According to GGA-PBEsol, the Mn-Ga compound Mn5Ga3 (I4/mcm) has a V/N of 12.6 Å3/atom. At the PET-MAD-S 1.6 (machine-learned potential) level, the Na-Hg-Ca-Bi compound Na2Hg2CaBi2 (R-3m) shows a c11 of 31.75 GPa, a c12 of 35.69 GPa, a c13 of 23.19 GPa, a c33 of 34.11 GPa and a c44 of 7.51 GPa. At the GW (G0W0 from PBE) level, ordered PbS0.5Se0.5 (P4/nmm) shows a calculated smallest direct gap of 0.573 eV. In experiments on PbS0.5Se0.5 (alloy, Fm-3m), the band gap is 0.33 eV (300 K). According to GGA-PBEsol, Ir2BC3 (Fmm2) has a calculated band gap of 0.00 eV. At the PET-MAD-S 1.6 (machine-learned potential) level, the Ag-Pt compound Ag9Pt (Pmmm) shows a lowest zone-center optical phonon frequency (negative if imaginary) of 26.31 cm-1. At the HSE level, Mg2ZnS2Te (Cmc21) shows a formation enthalpy of -1.18 eV/atom. At the r2SCAN+rVV10 level, indium gallium aluminum selenide (InGaAl4Se6) (Cm) (+2.25% [010]/[001] shear strain) (remark: doubtful) shows a conduction-band effective mass of 0.56 m₀. According to MACE-MPA-0 (machine-learned potential), the Mo-Rh-Ni compound Mo2RhNi (Pmmn) ((001) in-plane biaxial strain of +1.5%) has an E(ε) − E(0) of 9.098 meV per atom and an average in-plane normal stress (+ tensile, − compressive) of 6.696 GPa. At the HSEsol level, bismuth vanadium chloride (BiVCl6) (R-3) (under uniaxial strain of +2% in the [0001] direction, other dimensions fixed) shows a calculated band gap of 2.41 eV. At the r²SCAN level, In2Ga2PSb3 (P3m1) (at 2 gigapascals) shows a calculated band gap of 0.00 eV. At the HSEsol level, Nb4PbC2 (R-3m) shows a calculated band gap of 0.00 eV. At the r²SCAN level, the Co-Pt-Ni-Al compound CoPtNi2Al4 (I4mm) shows a lowest zone-center optical phonon frequency (negative if imaginary) of 112.9 cm-1. According to GGA-PBEsol, the Rh-Ni-Au-Zn compound Rh4NiAuZn6 (I4/mmm) has a V/N of 13.3 Å3/atom. At the r²SCAN level, Cu2CdSiO2Te2 (C2) shows a formation enthalpy of -0.84 eV/atom. According to PET-OMat-S (machine-learned potential), Cd6S2SeTe3 (P3m1) has a lowest zone-center optical phonon frequency (negative if imaginary) of 17.82 cm-1. According to LAK, potassium silver manganese bromide (K2AgMnBr6) (C2/m) (FM state) has a magnetic moment per atom of 0.40 Bohr magnetons per atom. According to PET-OMat-S (machine-learned potential), RbCrSe2 (R-3m) has a lowest zone-center optical phonon frequency (negative if imaginary) of 69.26 cm-1. According to MACE-MPA-0+D3(BJ) (machine-learned potential), ordered In0.5Ga0.5S (P3m1) has a formation enthalpy of -0.64 eV/atom. According to SevenNet-0 (machine-learned potential), VMn2Si (P4/mmm) has a formation enthalpy of -0.44 eV/atom. At the DD-r2SCANH level, BaBiSbO6 (P312) shows a calculated smallest direct gap of 4.338 eV. At the PBEsol+D3 level, C6H3Cl2NO2 (P21/m) (at 4 GPa) shows a calculated band gap of 1.86 eV. According to r2SCAN+rVV10, titanium vanadium sulfide (TiV2S6) (P-31m) has a magnetic moment per atom of 0.23 Bohr magnetons per atom. According to GGA-PBEsol, the Sr-Au-Ga compound SrAu3Ga2 (P6/mmm) has a DOS within ~0.2 eV of EF of 0.439 states/eV per atom, a Hill-averaged shear modulus GH of 29.26 GPa, a VRH-averaged elastic modulus E of 79.22 GPa, a c11 of 112.8 GPa, a c12 of 63.52 GPa and a c13 of 79.90 GPa. At the TM level, the Mg-Fe-Pd-Pt compound MgFePdPt (Pmm2) (remark: doubtful: it includes the strain energy of another functional's geometry) shows a ΔE relative to the Pmmm configuration of -2.033 meV per atom. According to HSE, Sc2AsTe (R-3m) (under uniaxial strain of +1% in the [11-20] direction) has a DOS within ~0.2 eV of EF of 0.379 states/eV per atom, a mean Fermi speed of 5.691 10⁵ m/s, an E(ε) − E(0) of 0.865 meV per atom and a uniaxial stress (tension positive) of 1.151 GPa. At the HSE level, cesium potassium molybdenum fluoride (Cs2KMoF6) (Fm-3m) shows a Hill-averaged shear modulus GH of 16.61 GPa, a VRH-averaged elastic modulus E of 42.91 GPa, a c11 of 70.10 GPa, a c12 of 16.44 GPa, a c44 of 11.93 GPa and a maximum site-projected spin moment of 2.602 Bohr magnetons. At the MN12-SX level, CB4Cl6O (R3m) shows a calculated band gap of 5.48 eV. At the HSE level, Ni3ZnO7 (R-3) (-1% biaxial strain in the (0001) plane) shows a calculated band gap of 2.68 eV. At the r²SCAN level, niobium titanium nitride (Nb3TiN3) (Immm) shows a calculated density of 7.531 g/cc, a mean distance to the closest neighbouring atom of 2.129 Å, an a-axis lattice constant of 4.361 Å, a lattice parameter b of 4.392 Å, a c of 8.488 Å and a ⟨dNN⟩ (Ti site, 4-fold coordination) of 2.123 Å. At the GGA-PBEsol level, the Ti-Cu-Ni compound Ti4CuNi (P4/mmm) (at 4 gigapascals) shows a V/N of 14.1 Å3/atom. At the HSE level, the Ag-In-Sn compound Ag8In3Sn (R3m) (under uniaxial strain of +3% in the [0001] direction, other dimensions fixed) shows a calculated band gap of 0.00 eV. According to GGA-PBEsol, Li2PbGeS3Se (Cmm2) (ordering with Cm symmetry, 44% of pairs unlike) (remark: doubtful: it relaxed to a cell whose proportions differ from the given one's by over 8%) has a formation enthalpy of -0.81 eV/atom.